H2CdF4 [C2/m] / PBEsol / cell volume per atom 10.6 Å^3/atom
Pb5BeS3Se3 [P3m1] / PET-MAD-S 1.6 (machine-learned potential) / cell volume per atom 32.5 Å^3/atom
Cu2AlBSe4 [I-4] / PBEsol / cell volume per atom 18.9 Å^3/atom
Ag2ScAlSTe3 [P1] / PBEsol / cell volume per atom 28.4 Å^3/atom
CdZnS2 [Pna21] / Stillinger-Weber (force field) / cell volume per atom 22.2 Å^3/atom
BeTe [F-43m], +0.8% biaxial strain in the (111) plane / PBEsol / cell volume per atom 22.3 Å^3/atom
Rb6O2ClBr [Cmmm] / PBEsol / cell volume per atom 31.3 Å^3/atom
PrAgAl3 [I4mm] / PBEsol / cell volume per atom 20.0 Å^3/atom
rutile WO2 [P42/mnm], at 1.5 GPa / LDA / cell volume per atom 10.8 Å^3/atom [experiment: WO2 (P21/c) at ambient pressure: volume 11.09 Å³/atom (diffraction)]
Ra2LaOsO6 [Fm-3m], +3% biaxial strain in the (001) plane / r²SCAN / cell volume per atom 17.1 Å^3/atom
Ti4CuNi [P4/mmm], at 4 GPa / HISS / cell volume per atom 14.4 Å^3/atom
TaW3SSe7 [P3m1] / rev-vdW-DF2 / cell volume per atom 20.6 Å^3/atom